First-principles data

Compound & Symmetry & System & Theory & Remark & Result & lab value \\
\hline
PdCu3 & Pm-3m & on the lattice of PdAu3 & MACE-MPA-0 (machine-learned potential) & - & lowest optical phonon frequency at Γ (imaginary shown as negative) 49.63 1/cm & - \\
CaF2-type cobalt disilicide & - & - & PBEsol & - & cell volume per atom 12.5 Å³ per atom & volume = 12.87 Å³/atom (diffraction) \\
Zr$_{3}$Ga$_{2}$ & P4/mbm & - & PBEsol & - & formation energy from the elements -0.58 eV/atom & - \\
MnFe$_{4}$ & I4/mmm & - & MEAM (force field) & doubtful: it relaxed to a cell whose proportions differ from the given one's by over 8% & cell volume per atom 11.9 Å³ per atom & - \\
BiScSe2Te & R3m & - & LDA & - & direction-averaged hole mass m$_{h}$ (harmonic mean) 0.399 m_0 & - \\
PtAu & P-6m2 & - & EAM (force field) & - & Debye temperature Θ$_{D}$ from the average sound velocity 180.4 K & - \\
Fe$_{2}$CoNiB$_{2}$ & Fmm2 & biaxial ε$_{∥}$ = +1.5%, (001) plane & revPBE & - & total magnetic moment per atom 0.80 μB per atom & - \\
Na2LiNbO4 & P-6m2 & - & r2SCAN & doubtful & DOS near E$_{F}$ (about ±0.2 eV) 0.440 states/eV per atom & - \\
Si$_{7}$Ge & P$\bar{4}$3m & - & PBEsol & - & cell volume per atom 20.4 Å³ per atom & - \\
MgZnO$_{2}$ & P3m1 & uniaxially strained by -0.75% along [0001] & PBEsol & - & cell volume per atom 11.8 Å³ per atom & - \\
ZrSn3O6 & P4/mmm & on the lattice of TiSn3O6 & r2SCAN & - & theoretical lowest direct bandgap 2.112 eV & - \\
L12 Ni$_{3}$Ge & - & - & r2SCAN & - & cell volume per atom 11.0 Å³ per atom & - \\
ZrTiSi$_{2}$ & Pmmm & - & PW91 & - & DOS near E$_{F}$ (about ±0.2 eV) 0.513 states/eV per atom; average Fermi velocity 4.492 10⁵ m/s & - \\
RuNbO$_{4}$ & Cmmm & - & MACE-MPA-0 (machine-learned potential) & - & cell volume per atom 11.7 Å³ per atom & - \\
InBi (indium bismuthide) & Pmmn & - & PBEsol & doubtful & ΔE (vs. F$\bar{4}$3m phase) -56.60 meV atom⁻¹ & - \\
TbTe (terbium monotelluride) & I4/mmm & - & r2SCAN & not the ground state; doubtful & DOS near E$_{F}$ (about ±0.4 eV) 1.283 states/eV per atom & - \\
cubic WCoBa2O6 & Fm-3m, cubic & -1.5% biaxial strain in the (001) plane & PBEsol & - & total magnetic moment per atom 0.30 μB per atom & unstrained WCoBa2O6 (Fm-3m): saturation moment per atom = 0.21 μB (in a saturating field, 1.6 K, pulsed-field magnetization) \\
half-Heusler LuNiSb & F-43m & - & PBEsol & - & theoretical electronic band gap 0.21 eV & - \\
HfNb$_{2}$VC$_{4}$ & R3m & - & LDA & doubtful: it includes the strain energy of another functional's geometry & formation energy from the elements -0.70 eV/atom & - \\
zinc-blende SnGe & - & biaxial ε$_{∥}$ = -3%, (001) plane & RPBE & - & cell volume per atom 30.0 Å³ per atom & - \\
B1 lutetium mononitride & - & - & PBEsol & - & cell volume per atom 13.0 Å³ per atom & volume = 13.53 Å³/atom (diffraction) \\
Cu$_{2}$InGaO$_{4}$ & P$\bar{3}$m1 & - & r2SCAN & doubtful & direction-averaged hole mass m$_{h}$ (harmonic mean) 3.085 m_0 & - \\
TaNbC$_{2}$ & Pmm2 & - & LDA & - & lowest optical phonon frequency at Γ (imaginary shown as negative) 119.9 1/cm & - \\
Zn$_{3}$As$_{2}$ (zinc arsenide) & Ia$\bar{3}$ & biaxial ε$_{∥}$ = +2%, (001) plane & B3LYP & doubtful: the step to a band edge, which was taken from another method's bands, may not hold here & theoretical lowest direct bandgap 0.602 eV & unstrained Zn3As2 (I41/acd): band gap = 1.0 eV \\